| Formula | Space group | Method | Result | measured |
|---|---|---|---|---|
| orthorhombic Li₂MgBr₄ | Cmmm, no. 65 | r²SCAN+rVV10 | enthalpy of formation -1.73 eV atom⁻¹ | - |
| Li3Co2Ga4 | P-3m1 | DFT-r2SCAN | enthalpy of formation -0.22 eV atom⁻¹ | - |
| orthorhombic SrPbZr₂S₆ | Pmc2₁, no. 26 | DFT-r2SCAN | D_calc 4.71 g/cc; E_compound − E_competing phases 24 meV atom⁻¹; E_coh per atom 5.07 eV atom⁻¹ | - |
| Co2FeTaO6 | R3 | r²SCAN+U | calculated band gap Eg 2.11 eV | - |
| CrIr2O6 | P42/mnm | DFT-r2SCAN | volume 10.3 Å³ per atom | - |
| rhombohedral ordered Cs₀.₅Na₀.₅Cu₃S₂ | R3m, no. 160 | DD-r²SCANH with spin-orbit coupling | DD-r2SCANH minimum direct gap minus fundamental gap 0.00 eV | - |
| hexagonal NaZnSb (sodium zinc antimonide) | P6̄m2, no. 187 | DFT-HSE06 | calculated band gap Eg 0.55 eV | - |
| triclinic LuHfNbO₆ | P1̄, no. 2 | DFT-HSE06 | calculated Eg^dir 4.97 eV | - |
| beta-Ca₃Al₂N₄ | - | DFT-PBE | calculated band gap Eg 2.55 eV | - |
| hexagonal GdIrSnH₂ | P6₃/mmc, no. 194 | DFT-r2SCAN | incompressibility 111 GPa | - |
| tetragonal Cs₃MnO₄ | I4̄2m, no. 121 | DFT-PBE | maximum on-site magnetic moment 1.38 μB; μ_0M_s 0.00 T; energy by which FM order is favored over the best competing order -1 meV per magnetic atom | - |
| SrAgAs | P63/mmc | DFT-r2SCAN | volume 24.9 Å³ per atom | volume = 24.55 Å³/atom (diffraction) |
| PaRhP | P63/mmc | r²SCAN+rVV10 | total magnetic moment per atom 0.00 Bohr magnetons per atom | - |
| TaFeB | P-62m | DFT-PBE | calculated band gap Eg 0.00 eV | - |
| PbTiF6 | Fm-3m | DFT-r2SCAN | enthalpy of formation -3.27 eV atom⁻¹ | - |
| monoclinic CuGeTeO₆ | Pc, no. 7 | DFT-r2SCAN | volume 10.3 Å³ per atom | - |
| triclinic YMoO₄ | P1̄, no. 2 | r²SCANh | total magnetic moment per atom 0.00 Bohr magnetons per atom | - |
| rhombohedral Mn₂ScTaO₆ | R3, no. 146 | DFT-r2SCAN | maximum on-site magnetic moment 4.11 μB; μ_0M_s 0.00 T; energy by which FM order is favored over the best competing order -42 meV per magnetic atom | - |
| ScFe2Rh5 | P4/mmm | DFT-PBE | enthalpy of formation -0.32 eV atom⁻¹ | - |
| tetragonal Co₃P (tricobalt phosphide) | I4̄, no. 82 | DFT-r2SCAN | maximum on-site magnetic moment 1.81 μB; μ_0M_s 1.03 T; magnitude of the spin polarisation of the Fermi-level density of states 51 %; energy by which FM order is favored over the best competing order 43 meV per magnetic atom | - |
| PbCl2-type thorium dioxide | - | DFT-HSE06 | enthalpy of formation -3.89 eV atom⁻¹ | ThO2 (Fm-3m): formation enthalpy = -1226 kJ/mol (298.15 K) |
| rhombohedral MnPd(CN)₂ | R3̄m, no. 166 | DFT-r2SCAN | total magnetic moment per atom 0.00 Bohr magnetons per atom | - |
| Rb2CaBeF6 | Fm-3m | r²SCAN+rVV10 | enthalpy of formation -3.48 eV atom⁻¹ | - |
| Cs2HgCoCl6 | I4/mmm | r²SCAN+rVV10 | maximum on-site magnetic moment 2.51 μB; μ_0M_s 0.00 T | - |